When cubic BaSrGe (F-43m) is calculated with GLLB-SC, the harmonic mean of the directional hole effective masses is 0.724 m₀. We ran DFT-HSE06 on tetragonal Al2SbBi (I-42d) (lattice parameters set to Ga2SbBi values) and found that its calculated E_gap is 1.3 eV. We ran PET-OMat-S (machine-learned potential) on tetragonal Ca2LaSc (P4mm) and found that its K0 is 23 GPa. When RbLiS (P-6m2) is calculated with DFT-r2SCAN, the crystal density is 2.747 g/cm³, the mean nearest-neighbor separation is 2.769 Å, the a is 4.201 Å, the cell length c is 4.923 Å and the mean Li-site bond distance (CN = 3) is 2.425 Å. We ran DFT-PBEsol on tetragonal ordered In0.75Al0.25Sb (P-4m2) and found that its lowest optical phonon frequency at Γ (imaginary shown as negative) is 35.17 cm^-1, its Tr(κL)/3 at 300 K is 9.257 W/m-K, its κL perpendicular to c at 300 K is 10.04 W/m-K, its κL along the c axis at 300 K is 7.689 W/m-K and its average lattice thermal conductivity of the isotopically pure crystal at 300 K is 9.305 W/m-K. We ran DFT (LDA) on AlN (F-43m) (-0.5% uniaxial strain along [111]) and found that its V/N is 10 Å³/atom. Experimentally, unstrained AlN (P63mc) has a volume of 10.43 Å³/atom (diffraction). When In4AlP5 (I-4) is calculated with r²SCAN+D3(BJ)+SOC (remark: doubtful: it includes the strain energy of another functional's geometry), the ΔEf is -0.4 eV/atom. When trigonal In3Ga3S3Te2Se (P31m) is calculated with rVV10, the calculated E_gap is 0.3 eV. When tetragonal Zn3SSe2 (I-4m2) is calculated with r²SCAN0, the calculated E_gap is 3.6 eV. When rhombohedral La2GaTe (R-3m) is calculated with DFT-PBEsol, the K0 is 55 GPa. We ran DFT-HSE06 on B2 VRu (-3% (111) biaxial strain) and found that its V/N is 13 Å³/atom. As measured, unstrained VRu (Pm-3m) has a volume of 13.50 Å³/atom (diffraction). When tetragonal BaSrZn (P4/mmm) is calculated with DFT-PBEsol, the electronic DOS in a window of about ±0.2 eV centered on the Fermi energy is 0.903 states/eV per atom, the G_VRH is 12.21 GPa, the polycrystalline Young's modulus (Hill) is 29.83 GPa, the elastic stiffness coefficient c11 is 39.45 GPa, the elastic stiffness coefficient c12 is 8.19 GPa and the elastic stiffness coefficient c13 is 10.08 GPa.